compound	space group	case	method	remark	result	lab value
Mo	-	ε_[111] = +2%, uniaxial	r²SCAN	-	resistivity times mean free path, ρλ (in the basal plane) 6.318 10⁻¹⁶ Ω m²; resistivity times mean free path, ρλ (along c) 6.268 10⁻¹⁶ Ω m²; energy relative to the unstrained cell 5.484 meV/atom; uniaxial stress, positive in tension 5.127 GPa	-
cubic BAs	-	+1.2% equibiaxial strain in (001)	r²SCAN	-	mean electron effective mass 0.29 electron masses	-
cubic SnGe	F-43m	+3% equibiaxial strain in (001)	GGA-PBEsol	-	calculated band gap 0.00 eV	-
hexagonal ReGa2	P6_3/mmc	-	r²SCAN+SOC	doubtful: it includes the strain energy of another functional's geometry	formation energy 0.34 eV per atom	-
tetragonal K2IF	P4/mmm	-	GGA-PBEsol	-	density 2.693 g/cm³; mean distance to the nearest neighbour 3.256 Å; mean distance from I to its 6 nearest neighbours 3.257 Å; mean distance from F to its 6 nearest neighbours 3.257 Å	-
cubic WRe	Pm-3m	-	PET-OMat-S (machine-learned potential)	-	formation energy 0.10 eV per atom	-
Heusler ScCu2In	Fm-3m	-	r²SCAN	-	density of states within about 0.2 eV of the Fermi level 0.342 states/eV per atom; mean Fermi velocity 6.402 10⁵ m/s	-
orthorhombic WNbCSi	Pmm2	-	r²SCAN	-	density of states within about 0.2 eV of the Fermi level 0.430 states/eV per atom; mean Fermi velocity 4.180 10⁵ m/s; Drude plasma energy (mean over directions) 4.385 eV; resistivity times mean free path, ρλ (mean over directions) 14.11 10⁻¹⁶ Ω m²	-
tetragonal KCuTe	P4/nmm	-	r²SCAN+D3(BJ)	-	formation energy -0.63 eV per atom	-
Pd	Fm-3m	at 6 GPa	GGA-PBEsol	-	volume 14.2 Å³ per atom	Pd (Fm-3m) at ambient pressure: volume = 14.75 Å³/atom (diffraction)
hexagonal HfTaNb2N4	P-6m2	-	r²SCAN	-	volume 10.8 Å³ per atom	-
GaP	-	-	PBEsol on HSE06 bands + spin-orbit coupling	-	electron mobility at 300 K (mean over directions) 280.0 cm²/(V s); hole mobility at 300 K (mean over directions) 237.3 cm²/(V s)	electron mobility = 200 cm²/(V s) (zincblende, 300 K, donor density about 1e15 cm-3), hole mobility = 150 cm²/(V s) (300 K, handbook's upper value for pure samples)
tetragonal Ga2SbP	P-4m2	-	GGA-PBE	-	energy of mixing from GaSb and GaP in the F-43m structure 67.22 meV/atom	-
tetragonal WTiC2	P-4m2	-	SCAN	-	volume 12.8 Å³ per atom	-
tetra-auricupride (AuCu)	-	under 12 GPa	GGA-PBEsol	-	lattice constant a 2.776 Å; lattice constant c 3.475 Å; density 16.15 g/cm³; mean distance to the nearest neighbour 2.621 Å; shortest distance from Au to its first shell of neighbours 2.621 Å; longest distance from Au to its first shell of neighbours 2.776 Å	AuCu (tetra-auricupride, P4/mmm) at ambient pressure: density = 15.03 g/cm³; AuCu (P4/mmm) at ambient pressure: a = 2.8, c = 3.67 Å (X-ray diffraction)
rock-salt NbC	-	+1.6% equibiaxial strain in (111)	LDA	-	calculated band gap 0.00 eV	unstrained NbC (Fm-3m): band gap = 0 eV (a metal, no gap)